DFT results

2H-Ge, (0001) slab, 10.1 Å film, hydrogen-capped
functional: rSCAN
EA: 4.22 eV

CoMnCaP2 (space group #119), (100) slab, 3.8 Å film
functional: PET-OMat-S (machine-learned potential)
surface energy: 1.40 J/m²

SnPb2SeTe2 (space group #8)
functional: GGA-PBE
remark: doubtful: it includes the strain energy of another functional's geometry
enthalpy of formation: -0.40 eV per atom

TaTiC2 (space group #166), (11-20) slab, 6.2 Å film
functional: GGA-PBEsol
surface energy: 3.89 J/m²

Sn3S2Se4 (space group Cm), sheet, 2 layers
functional: PBE+D3(BJ)
remark: doubtful
conduction-band effective mass: 0.33 m_0

MgSiO3 (space group #12), (100) slab, 20.7 Å film
functional: revPBE+D3(BJ)
EA: 3.18 eV

Ca2VN3 (space group C2/c), (001) surface, 11.5 Å film
functional: PBE0
computed bandgap energy: 3.44 eV

AgPdMg2 (space group #65), Cd_{Ag}, under +1.2% of biaxial strain in the (110) plane, 1 in 8
functional: PET-OMAD-S (machine-learned potential)
energy of substitution: 0.11 eV

Li5Cl3Br2 (space group #166), (11-20) slab, 7.2 Å film
functional: GGA-PBE
EA: 1.82 eV

PbAg (space group #221), (110) slab, 15.5 Å film
functional: r²SCAN
average DOS within approximately ±0.2 eV of the Fermi level: 0.451 states/eV per atom

wurtzite CdS (space group #186)
functional: GGA-PBEsol
enthalpy of formation: -0.62 eV per atom
experiment: formation enthalpy = -161.9 kJ/mol (greenockite, 298.15 K)

Cu2Co (space group #139), (001) slab, 5.5 Å film
functional: GGA-PBEsol
surface energy: 1.84 J/m²

moncheite (PtTe2), H_{i}⁰, 27-atom cell
functional: r²SCAN+D3(BJ)
largest displacement of a host atom: 0.483 Å

hexagonal close-packed Ir, (10-10) slab, 11.8 Å film
functional: r²SCAN
workfunction: 5.54 eV
experiment: Ir (fcc, Fm-3m): work function = 5.27 eV (298 K)

SrBr2 (space group #62)
functional: GGA-PBE
lattice parameter a: 11.52 Å
b-axis length: 4.803 Å
unit-cell edge length c: 7.868 Å
crystal density: 3.776 g/cm³
average nearest-neighbor distance ⟨d_NN⟩: 3.125 Å
minimum atomic pair distance r_min: 3.095 Å
experiment: a = 11.42, b = 4.3, c = 9.2 Å (diffraction, on the paper's own axes); SrBr2 (P4/n): density = 4.216 g/cm³ (297 K)

GaInAs2 (space group #156), Si_{As} (next to 1 Ga and 3 In), 1 in 18
functional: WC
remark: doubtful: it includes the strain energy of another functional's geometry
energy of substitution: 1.37 eV

Ga2PtFe (space group #123)
functional: GGA-PBEsol
average volume per atom: 13.1 A^3/atom

Ti2LaKO6 (space group #121), (100) slab, 5.5 Å film
functional: HSE03
computed smallest direct gap: 4.488 eV

mullite-type Al4Bi2O9, V_{O}⁰ (site 1 of 4), 30-atom cell
functional: GGA-PBEsol
largest displacement of a host atom: 0.373 Å

Rh3Hf3Si2Ge (space group #143), Ga_{Si} (next to 3 Hf and 6 Rh), 1 in 6
functional: GGA-PBE
remark: doubtful: it includes the strain energy of another functional's geometry
energy of substitution: 0.56 eV

GeCrTe3, sheet
functional: HSE
ionization potential (IP): 5.32 eV

PbF2 (space group R-3m), S substituting for F, under -3% of biaxial strain in the (111) plane, 1 in 16
functional: LDA
remark: doubtful: it includes the strain energy of another functional's geometry
energy of substitution: 5.81 eV

MoNbSe4 (space group P-6m2), Cl substituting for Se (next to 3 Nb), 25% Cl
functional: vdW-DF
remark: doubtful: the average over energy may be far from the value at the Fermi level itself, and can even change the other way
average DOS within approximately ±0.4 eV of the Fermi level: 0.041 states/eV per atom

In5P3As2 (space group I-4m2), (100) surface, 8.4 Å film
functional: GGA-PBE
remark: doubtful: it includes the strain energy of another functional's geometry
surface energy: 0.51 J/m²